First-principles data

When NaPSSe in R3m, rhombohedral is calculated with PBE (remark: without LO-TO splitting), the highest optical phonon frequency at Γ is 335 cm^-1.

We ran SevenNet-l3i5 (machine-learned potential) on BaO6PbSnZr in Pmm2, orthorhombic (remark: without LO-TO splitting) and found that its highest optical phonon frequency at Γ is 725 cm^-1.

We ran MACE-MPA-0 (machine-learned potential) on C4SiTa6Ti in P-6m2, hexagonal (remark: without LO-TO splitting) and found that its highest optical phonon frequency at Γ is 591 cm^-1.

We ran EAM (force field) on Cu5Ni3Pt2 in C2/m, monoclinic (remark: without LO-TO splitting) and found that its highest optical phonon frequency at Γ is 289 cm^-1.

Experiment gives unstrained BiSbTe3 (alloy, R-3m) a highest zone-centre phonon of 155.5 cm⁻¹ (Raman). We ran PBE+D3(BJ) on BiSbTe3 in R3m, rhombohedral (-0.75% biaxial strain in the (0001) plane) (remark: without LO-TO splitting) and found that its highest optical phonon frequency at Γ is 161 cm^-1.

When MoO6Re in P4mm, tetragonal is calculated with PBEsol (remark: without LO-TO splitting), the highest optical phonon frequency at Γ is 947 cm^-1.

We ran SevenNet-l3i5 (machine-learned potential) on IrNiRu2Si8 in R3m, rhombohedral (remark: without LO-TO splitting) and found that its highest optical phonon frequency at Γ is 366 cm^-1.

We ran PBE+D3(BJ) on Mo2Se3Te in P3m1, trigonal (-2% biaxial strain in the (0001) plane) (remark: without LO-TO splitting) and found that its highest optical phonon frequency at Γ is 348 cm^-1.

We ran PBE on a sheet of GeS (+2% biaxial strain in its plane) (remark: without LO-TO splitting) and found that its highest optical phonon frequency at Γ is 340 cm^-1.

When Al2AsSb in P-4m2, tetragonal is calculated with LDA (remark: without LO-TO splitting), the highest optical phonon frequency at Γ is 367 cm^-1.

When Hg4SSeTe2 in P-42m, tetragonal is calculated with PBEsol (remark: without LO-TO splitting), the highest optical phonon frequency at Γ is 226 cm^-1.

As measured, unstrained GeO2 (rutile, P42/mnm) has a highest zone-centre phonon of 870 cm⁻¹ (single crystal, B2g, Raman). We ran PBE on argutite (GeO2) (-1% uniaxial strain along [001]) (remark: without LO-TO splitting) and found that its highest optical phonon frequency at Γ is 789 cm^-1.

When NNb in I41md, tetragonal is calculated with PBEsol (remark: without LO-TO splitting), the highest optical phonon frequency at Γ is 587 cm^-1.

We ran MACE-MPA-0 (machine-learned potential) on Mn3ZnO4 in R-3m (remark: without LO-TO splitting) and found that its highest optical phonon frequency at Γ is 455 cm^-1.

We ran PET-OMAD-S (machine-learned potential) on Cu3Se2Te in P3m1 (remark: without LO-TO splitting) and found that its highest optical phonon frequency at Γ is 226 cm^-1.

When unstrained TaAs2 (monoclinic, C2/m) is measured, the highest zone-centre phonon is 286.3 cm⁻¹ (single crystal, 10 K, polarized Raman scattering). When TaAs2 in C2/m (-0.8% biaxial strain in the (010) plane) is calculated with PBEsol (remark: without LO-TO splitting), the highest optical phonon frequency at Γ is 292 cm^-1.

We ran EAM (force field) on CoFeNi2 in Cmmm, orthorhombic (remark: without LO-TO splitting) and found that its highest optical phonon frequency at Γ is 313 cm^-1.

Measurements on Si0.5Ge0.5 (diamond-type random alloy, Fd-3m) find a highest zone-centre phonon of 490 cm⁻¹ (film, 300 K, Raman scattering). We ran LDA on GeSi in P3m1, trigonal (at 4 GPa) (remark: without LO-TO splitting) and found that its highest optical phonon frequency at Γ is 515 cm^-1.

We ran r2SCAN on As2BiMg3P in P-6m2, hexagonal (at 2 GPa) (remark: without LO-TO splitting) and found that its highest optical phonon frequency at Γ is 451 cm^-1.

When AsSbSeTe2 in R3m is calculated with PBE+D3(BJ) (remark: without LO-TO splitting), the highest optical phonon frequency at Γ is 199 cm^-1.

When GaPSZn in R3m, rhombohedral is calculated with PBEsol (remark: without LO-TO splitting), the highest optical phonon frequency at Γ is 372 cm^-1.

Experiment gives GaInP2 (alloy, F-43m) at ambient pressure a highest zone-centre phonon of 372 cm⁻¹ (infrared transmission). When CuPt-type GaInP2 (at 1.5 GPa) is calculated with GFN1-xTB (tight binding) (remark: without LO-TO splitting), the highest optical phonon frequency at Γ is 354 cm^-1.

We ran SevenNet-0 (machine-learned potential) on CMn2O in P-6m2, hexagonal (remark: without LO-TO splitting) and found that its highest optical phonon frequency at Γ is 614 cm^-1.

When ReSSe in P-3m1, trigonal is calculated with optB88-vdW (remark: without LO-TO splitting), the highest optical phonon frequency at Γ is 371 cm^-1.